{"formula": "TiNiSi", "sg": "P-62m", "case": "compare: structure", "xc": "DFT (LDA)", "V_LDA [A^3/atom]": 12.44, "LDA-calculated formation enthalpy ΔH_f at 0 K [eV atom⁻¹]": -0.883, "largest magnetic moment on any atom from DFT-LDA [μ_B]": 0.00, "expt.": "TiNiSi (Pnma): volume 13.19 Å³/atom (diffraction)"}
{"formula": "LiAl(SO4)2", "sg": "P-4", "case": "compare: mixture", "xc": "DFT (LDA)", "V_LDA [A^3/atom]": 14.05, "LDA-calculated formation enthalpy ΔH_f at 0 K [eV atom⁻¹]": -2.134}